At the DFT-HSE06 level, ZnGeF4 (space group C2/c) shows a calculated E_g of 3.98 eV.
According to DFT-HSE06, Fr4TlF5 (space group I4) has a calculated E_g of 5.64 eV.
At the DFT-r2SCAN level, KBaLaF₆ (space group P6̄, no. 174) shows a calculated E_g of 7.28 eV.
At the DFT-HSE06 level, Mg₃PoO₆ (space group R3̄, no. 148) shows a calculated E_g of 3.17 eV.
At the DFT-r2SCAN level, diamond (carbon) shows a calculated E_g of 4.36 eV. When C (Fd-3m) is measured, the band gap is 5.5 eV (diamond, bulk).
At the DFT-HSE06 level, LiGe₂MoO₆ (space group C2/c, no. 15) shows a calculated E_g of 2.81 eV.
At the r2SCAN+U level, Na2WMoO6 (space group P21/c) shows a calculated E_g of 0.55 eV.
According to DFT-r2SCAN, WPt₂Si₃ (space group Pmc2₁, no. 26) has a calculated E_g of 0.00 eV.
At the DFT-r2SCAN level, FeCoZn₂ (space group P4mm, no. 99) shows a calculated E_g of 0.00 eV.
According to GW (G0W0 from r2SCAN), BaCrO4 (space group Pnma) has a calculated E_g of 5.35 eV. In the lab, BaCrO4 (Pnma) shows a band gap of 2.63 eV (powder, UV-visible diffuse reflectance).
According to DFT-r2SCAN, Ta₂W₄Mo (space group R3̄m, no. 166) has a calculated E_g of 0.00 eV.
According to DFT-HSE06, C₁₃H₁₆ClNOS (space group P1̄, no. 2) has a calculated E_g of 4.45 eV.